DFT results

At the rev-vdW-DF2 level, 2H-tungsten disulfide (uniaxial strain ∥ [1-100]: -3%) (remark: without LO-TO splitting) shows a top zone-centre optical mode of 435 cm⁻¹. Measurements on WS2 (P63/mmc) find a highest zone-centre phonon of 438 cm⁻¹ (at 300 K, by infrared reflectance, on a pressed pellet).

According to PBEsol, In2Al4P3As3 in P3m1, no. 156 ((0001) plane strained biaxially by +2%) (remark: without LO-TO splitting) has a top zone-centre optical mode of 441 cm⁻¹.

According to PBEsol, MgSn2 in R-3m has a calculated bandgap of 0.00 eV.

At the PBEsol level, AgHfZn4 in P6/mmm, no. 191 (at the lattice parameters of MgHfZn4) shows a ρab (phonon-limited, 300 K) of 27.20 μΩ cm, a phonon-limited resistivity along the c axis at 300 K of 15.08 μΩ cm, an EPC constant λ of 0.522 and an electron mean free path (EMFP) at 300 K of 6.011 nm.

At the r²SCAN level, B4P2BiSb in P-4m2 shows an average volume per atom of 15.1 Å³/atom.

According to HSE06, Zn2SiO4 in Cmmm has a calculated bandgap of 3.78 eV. Experimentally, Zn2SiO4 (willemite, R-3) has a band gap of 5.4 eV.

At the PET-OMAD-S (machine-learned potential) level, AgCuSn in I4mm, no. 107 shows a ΔEf of 0.07 eV/atom.

According to r²SCAN, Hf2Cu in P4/mmm has an average volume per atom of 18.5 Å³/atom. In the lab, Hf2Cu (I4/mmm) shows a volume of 18.64 Å³/atom (diffraction).

At the rVV10 level, S in Cmcm (at 6 GPa) shows a wavenumber of the lowest-lying optical phonon at the Brillouin zone centre (negative if imaginary) of 97.83 cm⁻¹.

At the SCAN level, CaAgCdSi2 in I-4m2, no. 119 (remark: doubtful: it includes the strain energy of another functional's geometry) shows a ΔEf of -0.27 eV/atom.

According to CHGNet 0.3.0+D3(BJ) (machine-learned potential), MgBe5S2Te4 in P3m1, no. 156 (uniaxial strain ∥ [0001]: -3%) has an E_strained − E_unstrained of 4.697 meV/atom and a longitudinal stress in uniaxial tension (+) or compression (−) of -2.452 GPa.

According to PBEsol, BaAcO2I in I4mm, no. 107 has an average volume per atom of 26.2 Å³/atom.

According to r²SCAN, Tl2SnPbS3 in Cm has a calculated minimum direct energy gap of 1.035 eV.

At the AM05 level, dinickel silicide (Ni2Si) in P-62m, no. 189 shows a ΔEf of -0.66 eV/atom. In the lab, Ni2Si (orthorhombic, Pnma) shows a formation enthalpy of -34.1 kcal/mol (298 K).

At the PBEsol level, LiVN2 in I-42d, no. 122 shows an effective mass of electrons of 0.61 m_e.

According to r²SCAN, Al2PSbO8 in Cmmm, no. 65 has a unit-cell edge length a of 6.061 Å, a lattice constant b of 6.279 Å, a cell parameter along the c axis of 5.720 Å, a crystallographic density Dx of 5.106 g cm⁻³ and a mean distance to the closest neighbouring atom of 1.795 Å.